Simulation summary

| compound | space group | system | method | volume [Å³ per atom] | lab value |
|---|---|---|---|---|---|
| 2H-WSe₂ | P6₃/mmc | (0001) biaxial strain, ε = +4.5% | r2SCAN+rVV10 | 22 | unstrained WSe2 (P63/mmc): volume = 20.26 Å³/atom (diffraction) |